PbS2 in I4/mcm; DFT (r2SCAN); average effective mass of the heavier carrier: 0.21 m_0
CsPt$_{2}$Al$_{2}$ in I4/mmm; r2SCAN+rVV10; mass density: 7.63 g/cm3; E$_{coh}$ per atom: 4.65 eV atom⁻¹; density of states at the Fermi energy: 0.484 per eV per atom
Na$_{3}$HSe$_{2}$ in R3c; at 0 K, r2SCAN; largest clamped electro-optic coefficient: 9.92 pm/V; highest clamped EO figure of merit n³r: 84.9 pm/V; maximum clamped electro-optic figure of merit n³r/ε (ε along the field): 7.45 pm/V
γ-copper monoiodide in F$\bar{4}$3m; hybrid DFT (HSE06); calculated band gap: 2.7 eV [measured: band gap = 3.12 eV (zincblende, 4 K, exciton absorption series)]
Cd$_{2}$Pb$_{3}$ in I4/mmm; DFT (r2SCAN); mass density: 10.22 g/cm3; formation energy ΔE$_{cp}$ relative to the most competing phases: 40 meV atom⁻¹; E$_{coh}$ per atom: 2.08 eV atom⁻¹; density of states at the Fermi energy: 0.44 per eV per atom
Sb2O3 in P-3c1; r2SCAN+rVV10; calculated E$_{g}$^dir: 3.44 eV [measured: Sb2O3 (Pccn): optical gap = 3.32 eV (taking the transition as direct, at an unstated temperature, by diffuse reflectance, on a powder)]
thallium(III) oxychloride (TlOCl) in Pmmn; r2SCAN+rVV10; effective hole mass m$_{h}$* along the direction of largest mass: 20.47 m_0; energy separation to the next band at the valence band maximum: 0.00 eV; minimum interband spacing to the next-higher band over near-edge electron states: 2.37 eV; minimum splitting between the top two valence bands near the VBM: 0.00 eV; mean in-plane effective mass of electrons m$_{e}$*: 0.26 m_0
ZrGe$_{2}$O$_{6}$ in C2; DFT (r2SCAN); formation energy: -2.3 eV atom⁻¹
ZrNiP in P6$_{3}$/mmc; DFT (r2SCAN); transport spin polarization (negative if minority spins dominate): 0.0 %
LuThO3Br in P4/nmm; optB86b-vdW; calculated band gap: 3.8 eV
ThRuAu in P4/nmm; DFT (PBE); total magnetic moment per atom: 0.0 Bohr magnetons per atom
Li$_{12}$BaGe$_{4}$ in Im$\bar{3}$; DFT (r2SCAN); atomic volume: 26 Å³/atom